Simulation summary

Task: estimate the DFT-r2SCAN result for MoNiP2 (P6_3/mmc).
Answer: calculated band gap 0.00 eV

Task: estimate the DFT-r2SCAN result for CaB6 (Pm-3m) (no spin).
Answer: calculated band gap 0.00 eV
Experiment gives CaB6 (cubic hexaboride, Pm-3m) a band gap of 1.15 eV (single crystal, ARPES combined with RIXS and x-ray absorption).

Q: What does an optimally tuned hybrid give for kalsilite (KAlSiO4) (P6_3)?
A: The calculated band gap is 8.60 eV.

Task: estimate the DFT-r2SCAN result for Mg2ZnNi3O6 (P2/m).
Answer: calculated band gap 2.47 eV